Calculated properties

Zn6PAs3 (R-3m) by SevenNet-0 (machine-learned potential) → Hill shear modulus 15.21 GPa, aggregate Young's modulus Y (VRH) 42.21 GPa, c11 84.80 GPa, c12 53.50 GPa, c13 47.17 GPa, c33 96.60 GPa
KLaPdO3 (C2/m), -0.8% (010) biaxial strain by SevenNet-l3i5 (machine-learned potential) → strain energy 0.842 meV per atom, average in-plane stress (tensile positive) -1.037 GPa
cubic CaTiO3 by DFT (PBEsol) (remark: without LO-TO splitting) → highest optical phonon frequency at Γ 589 1/cm
Ba2PdO3 (Immm), +3% (001) biaxial strain by MACE-MPA-0 (machine-learned potential) → strain energy 12.26 meV per atom, average in-plane stress (tensile positive) 3.400 GPa
Au (Fm-3m) by optB86b-vdW → near-Fermi-level density of states (DOS, window half-width ≈ 0.2 eV) 0.287 states/eV per atom, Fermi velocity averaged over the Fermi surface 13.38 10⁵ m/s, Hill shear modulus 21.84 GPa, aggregate Young's modulus Y (VRH) 62.66 GPa, c11 175.4 GPa, c12 151.4 GPa; vs measured: shear modulus 27 GPa (approximate value), Young's modulus 78 GPa (293 K), C11 192.9 GPa (fcc, single crystal, 298 K), C12 164.5 GPa (single crystal)
HfN (P63mc) by DFT (PBEsol) → bulk elastic modulus 200 GPa; vs measured: HfN (rock salt, Fm-3m): bulk modulus 306 GPa
PbTiO3 (Amm2) by DFT-LDA → V/N 12.0 A^3/atom; vs measured: PbTiO3 (P4mm): volume 12.63 Å³/atom (diffraction)
Al2AsSb (R3m), +0.8% (10-10) biaxial strain by DFT (PBE) → lattice parameter c 20.94 Å, ρ 3.836 g/cc, average nearest-neighbor distance 2.550 Å, shortest Sb–neighbor distance in the first coordination shell 2.641 Å, longest center-to-vertex distance in the Sb coordination polyhedron 2.706 Å, ε_zz (z normal to the (10-10) plane) -0.506 %
Si6GeSn5 (Cm), +4.5% [010]/[001] shear strain by DFT-LDA (remark: doubtful: so small a gap may close between the k-points) → calculated bandgap energy 0.08 eV
BaCaTi2O6 (P4mm) by DFT (PBE) (remark: doubtful) → harmonic average of the effective mass of holes over crystal directions 1.609 m_e
Mn3FeNi12 (P4/mmm), +4.5% biaxial strain in the (001) plane, other dimensions held by RPBE → total magnetic moment per atom 1.28 μ_B/atom
CsCl-type CaPd by DFT (PBEsol) → ρ 5.808 g/cc, average nearest-neighbor distance 3.008 Å, lattice parameter a 3.473 Å, average of the 8 shortest interatomic distances from the Pd site 3.008 Å; vs measured: a = 3.518 Å (cP2)
W3N8 (Cmmm), +0.5% biaxial strain in the (100) plane by DFT (PBE) → longest center-to-vertex distance in the W coordination polyhedron 2.256 Å, ε_zz (z normal to the (100) plane) -0.301 %
HfZrCN (R3m), under biaxial strain of -3.6% in the (10-10) plane, other dimensions fixed by DFT (PBEsol) → average nearest-neighbor distance 2.216 Å, shortest N–neighbor distance in the first coordination shell 2.208 Å, longest center-to-vertex distance in the N coordination polyhedron 2.287 Å
ZrTi3O8 (P2/m), +1.5% (100) biaxial strain by rigid-ion Morse (force field) → strain energy 5.611 meV per atom, average in-plane stress (tensile positive) 5.361 GPa
Ag6AlBi (Pmm2), -0.75% uniaxial deformation along [010] by DFT (PBE) → V/N 19.3 A^3/atom
hieratite (K2SiF6), +2% (001) biaxial strain by B3LYP → calculated minimum direct band gap 9.425 eV; vs measured: unstrained K2SiF6 (Fm-3m): optical gap 9.6 eV (powder, 7.3 K, exciton peak in synchrotron VUV luminescence excitation spectrum)
Si5C3 (Pm) by vdW-DF2 → near-Fermi-level density of states (DOS, window half-width ≈ 0.2 eV) 0.242 states/eV per atom
6H-SiC (P63mc), started as P63mc (form 2) by r2SCAN meta-GGA (remark: doubtful: it includes the strain energy of another functional's geometry) → enthalpy of formation -0.36 eV/atom; vs measured: formation enthalpy -65.2 kJ/mol (6H, 298 K)
LiMgPtSn (F-43m) by DFT (PBEsol) → V/N 16.5 A^3/atom; vs measured: volume 16.36 Å³/atom (diffraction)
TiCuInAl (P4mm) by PET-OMat-S (machine-learned potential) → enthalpy of formation -0.19 eV/atom
Fe3Ge2 (P-6m2) by DFT-LDA → total magnetic moment per atom 0.90 μ_B/atom; vs measured: Fe1.5Ge (alloy, Ni2In type, P63/mmc): saturation moment per atom 0.84 μB
TiCoNi2Al2 (Amm2) by PET-OMat-S (machine-learned potential) → V/N 12.6 A^3/atom
TaW3 (Fm-3m) by revPBE → enthalpy of formation -0.08 eV/atom